We ran GFN1-xTB (tight binding) on Ge<sub>2</sub>Si in C2/m (+1% biaxial (001) strain at constant perpendicular cell length) and found that its softest optical mode frequency at q = 0 (negative if unstable) is 73.45 cm-1.
When In<sub>2</sub>GaAlO<sub>6</sub> in P-6m2 (+1% biaxial (0001) strain at constant perpendicular cell length) is calculated with HSE06@PBE, the theoretical direct band gap is 3.592 eV.
We ran PBE+U on MnCrFeO<sub>4</sub> in Imma and found that its maximum atom-resolved spin moment is 4.520 μB.
When Pb<sub>2</sub>SnTiO<sub>6</sub> in Pmm2 is calculated with PBE, the hole effective mass m<sub>h</sub>* harmonically averaged over directions is 0.624 mₑ.
When SiC in P3m1 (-1.2% isotropic strain within the (10-10) plane) is calculated with GW (G0W0@PBEsol), the theoretical direct band gap is 3.758 eV. In the lab, unstrained SiC (cubic, F-43m) shows a smallest direct gap of 6.0 eV (300 K).
When Ga4AlBi5 in I-4 is calculated with PBEsol, the volume is 32 Å^3/atom.
We ran LDA on InGa<sub>5</sub>N<sub>6</sub> in Cm (+2% axial strain in the [001] direction) and found that its theoretical energy band gap is 1.3 eV.
We ran LDA (VWN) on MgCdS2 in P3m1 (-1% uniaxial strain along [11-20]) and found that its theoretical energy band gap is 1.7 eV.
We ran r2SCAN on Ru<sub>2</sub>AsS in Pmm2 (P = 5 GPa) and found that its N(E) within ~0.2 eV of E<sub>F</sub> is 0.463 states/eV per atom and its average Fermi velocity is 4.039 10⁵ m/s.
We ran PET-OMat-S (machine-learned potential) on CoZnO<sub>2</sub> in P3m1 and found that its G<sub>Hill</sub> is 33.34 GPa, its Young's modulus (Voigt–Reuss–Hill average) is 92.30 GPa, its c<sub>11</sub> is 182.9 GPa, its c<sub>12</sub> is 122.6 GPa, its c<sub>13</sub> is 97.73 GPa and its c<sub>33</sub> is 193.6 GPa.
When Ta2SiS in Amm2 is calculated with PBE, the formation energy from the elements is -0.2 eV per atom.
We ran MACE-MPA-0 (machine-learned potential) on Mn<sub>2</sub>ReCSn in P4/mmm and found that its softest optical mode frequency at q = 0 (negative if unstable) is 49.94 cm-1.
When ordered Mg<sub>0.25</sub>Zn<sub>0.75</sub>O in Cm (-1.2% isotropic strain within the (100) plane) is calculated with HSE06@PBE, the theoretical energy band gap is 3.1 eV. Experiment gives Mg0.25Zn0.75O (alloy, wurtzite, P63mc) a band gap of 3.8 eV (film, 300 K, optical absorption).
We ran r2SCAN on ordered Sn<sub>0.25</sub>Si<sub>0.625</sub>Ge<sub>0.125</sub> in P3m1 (+0.5% axial strain in the [11-20] direction) and found that its lattice parameter a is 4.058 Å, its c is 13.37 Å, its mass per unit volume is 3.910 g/cm3, its mean nearest-neighbour distance is 2.450 Å, its minimum first-shell coordination distance d<sub>min</sub> of Si is 2.383 Å and its longest Si bond length in the first coordination shell is 2.600 Å.
We ran PBEsol on Ti2Nb3VN6 in P3m1 (+2% biaxial strain in the (0001) plane) and found that its lattice parameter a is 3.065 Å, its c is 14.67 Å, its mass per unit volume is 7.087 g/cm3, its mean nearest-neighbour distance is 2.135 Å, its minimum first-shell coordination distance d<sub>min</sub> of V is 2.079 Å and its longest V bond length in the first coordination shell is 2.108 Å.
We ran MACE-MPA-0 (machine-learned potential) on ordered Zr<sub>0.5</sub>Hf<sub>0.5</sub>N in P4/mmm (remark: without LO-TO splitting) and found that its top zone-centre optical mode is 455 cm-1.
When 3R-MoS<sub>2</sub> (+1.2% axial strain in the [11-20] direction) is calculated with GFN1-xTB (tight binding) (remark: doubtful: it relaxed to a cell whose proportions differ from the given one's by over 8%; without LO-TO splitting), the top zone-centre optical mode is 400 cm-1. In experiments on unstrained MoS2 (P63/mmc), the highest zone-centre phonon is 470 cm⁻¹ (300 K, infrared reflectivity).
We ran PBE+D3(BJ) on a free-standing 2D crystal of CdInAlSe<sub>4</sub> and found that its ionisation energy is 5.0 eV.
When CsSnBr<sub>2</sub>I in Amm2 (+2% axial strain in the [001] direction) is calculated with PBEsol, the volume is 41 Å^3/atom.
When Ga<sub>4</sub>Al<sub>2</sub>PAs<sub>5</sub> in Cm (+3% biaxial (100) strain at constant perpendicular cell length) is calculated with PBEsol, the hole effective mass m<sub>h</sub>* harmonically averaged over directions is 0.104 mₑ, the E<sub>strained</sub> − E<sub>unstrained</sub> is 20.66 meV/atom and the ⟨σ<sub>∥</sub>⟩ (tension positive) is 4.720 GPa.
When MgCu<sub>2</sub> in I4/mmm (+3% axial strain in the [100] direction) is calculated with PBE (remark: doubtful), the c is 8.848 Å and the longest Cu bond length in the first coordination shell is 3.216 Å.
We ran r2SCAN on CeB<sub>6</sub> in Pm-3m and found that its softest optical mode frequency at q = 0 (negative if unstable) is 183.3 cm-1.
We ran r2SCAN+rVV10 on NbSnS4 in P-3m1 and found that its softest optical mode frequency at q = 0 (negative if unstable) is 30.13 cm-1.
When InAlPAs in R3m is calculated with PBE+D3, the volume is 24 Å^3/atom.